Simulation summary

crystal & space group & system & experimental value & method & remark & result \\
\hline
Y6ZnInC2 & P4/mmm, No. 123 & - & - & MACE-MPA-0 (machine-learned potential) & - & B0 74 GPa \\
Sn3P4 & P63/m, No. 176 & - & - & PET-MAD-S 1.6 (machine-learned potential) & - & elastic tensor component C44 16.32 GPa \\
W2S3Se & Pmm2, No. 25 & - & - & LDA & doubtful: it includes the strain energy of another functional's geometry & enthalpy of formation -0.91 eV atom⁻¹ \\
MgGeN2 & P3m1 & +1.5% uniaxial strain along [0001] & - & MACE-MPA-0 (machine-learned potential) & without LO-TO splitting & top zone-centre optical mode 776 cm^-1 \\
lithium scandium tetrafluoride (LiScF4) & R-3m, No. 166 & - & - & rev-vdW-DF2 & doubtful: it includes the strain energy of another functional's geometry & enthalpy of formation -3.60 eV atom⁻¹ \\
Fe2AlB2 MAB phase & - & +1.6% equibiaxial strain in (001), other strain components zero & unstrained Fe2AlB2 (Cmmm): ordered moment = 1.22 μB (for Fe, 5 K, SQUID saturation magnetization per Fe atom) & GGA-PBE & - & near-Fermi-level density of states (DOS, window half-width ≈ 0.2 eV) 0.392 states/eV per atom; spin polarisation of the electronic states near the Fermi level -8.43 %; max. atomic spin moment ms 1.374 μ_B; average in-plane stress (tensile positive) 7.979 GPa \\
RhCo3 & P-6m2, No. 187 & at 10 gigapascals & - & GGA-PBEsol & - & average volume per atom 10.9 Å^3/atom \\
Hf2NbN2 & R3m, No. 160 & - & - & SevenNet-0 (machine-learned potential) & - & enthalpy of formation -1.35 eV atom⁻¹ \\
FePtNi6 & P4/mmm & +1.2% shear strain between [110] and [001] & - & GGA-PBEsol & - & net spin moment 0.86 μ_B/atom \\
ZrRuSi4 & Amm2, No. 38 & - & - & r²SCAN & doubtful & near-Fermi-level density of states (DOS, window half-width ≈ 0.2 eV) 0.116 states/eV per atom \\
MnFePd & P3m1, No. 156 & - & - & LDA & - & near-Fermi-level density of states (DOS, window half-width ≈ 0.2 eV) 1.235 states/eV per atom; average band velocity magnitude at EF 3.239 10⁵ m/s \\
CaMn2As2 & P-3m1, No. 164 & (0001) plane strained biaxially by +1% & - & GGA-PBEsol & doubtful & near-Fermi-level density of states (DOS, window half-width ≈ 0.2 eV) 0.252 states/eV per atom \\